SrGa2Ge2O8 (P21/c): theory against experiment

Volume
- expt.: 14.67 Å³/atom (diffraction)
- expt.: 14.68 Å³/atom (diffraction)
- calculated, r2SCAN: 14.76 Å³/atom
- calculated, r²SCAN+rVV10: 14.53 Å³/atom
- calculated, HSE06: 14.92 Å³/atom